Zr2Ti2GeSi (P4mm, #99); DFT-PBEsol (remark: without LO-TO splitting); top zone-centre optical mode: 347 1/cm
NaAlAsH (P63mc); DFT-PBEsol (remark: without LO-TO splitting); top zone-centre optical mode: 1604 1/cm
ZrTi2Al2 (P4/mbm, #127); MACE-MPA-0 (machine-learned potential) (remark: without LO-TO splitting); top zone-centre optical mode: 363 1/cm
Nb5Mo (Cmmm, #65); MACE-MPA-0 (machine-learned potential) (remark: without LO-TO splitting); top zone-centre optical mode: 226 1/cm
Sc3TiBi2P2 (P3m1, #156); DFT-PBEsol (remark: without LO-TO splitting); top zone-centre optical mode: 378 1/cm
MgMnCo2 (P4/mmm, #123), -0.75% biaxial strain parallel to (001); DFT-HSE06 (remark: doubtful: it relaxed to a cell whose proportions differ from the given one's by over 8%; without LO-TO splitting); top zone-centre optical mode: 249 1/cm
InGa3Sb4 (R3m, #160); DFT-r2SCAN (remark: without LO-TO splitting); top zone-centre optical mode: 218 1/cm
Nb5Cu (Cmmm); PET-OMat-S (machine-learned potential) (remark: without LO-TO splitting); top zone-centre optical mode: 224 1/cm
BClBrI (P21/m, #11), at p = 2 GPa; rVV10 (remark: without LO-TO splitting); top zone-centre optical mode: 842 1/cm
AlCoF6 (R-3, #148); DFT-r2SCAN (remark: doubtful: the run may have ended in a false, metastable or unconverged electronic or spin state; without LO-TO splitting); top zone-centre optical mode: 661 1/cm
Zr2TiNi (P4/mmm); PET-OMAD-S (machine-learned potential) (remark: without LO-TO splitting); top zone-centre optical mode: 223 1/cm
Ti4Co7Ni (P2/m, #10), at p = 5 GPa; DFT-PBEsol (remark: without LO-TO splitting); top zone-centre optical mode: 415 1/cm
Cd4HgSSe4 (R3m), +0.8% biaxial strain in the (0001) plane; PET-MAD-S 1.6 (machine-learned potential) (remark: without LO-TO splitting); top zone-centre optical mode: 268 1/cm
HfZn2Ge (P4/mmm, #123); DFT-PBEsol (remark: without LO-TO splitting); top zone-centre optical mode: 218 1/cm
beta-gallium sesquioxide, -4.5% biaxial strain parallel to (001); DFT-r2SCAN (remark: without LO-TO splitting); top zone-centre optical mode: 778 1/cm [observed: unstrained Ga2O3 (beta (monoclinic), C2/m): highest zone-centre phonon = 766.2 cm⁻¹ (single crystal, Raman spectroscopy)]
MgHg3S2Te2 (R3m, #160); vdW-DF2 (remark: without LO-TO splitting); top zone-centre optical mode: 242 1/cm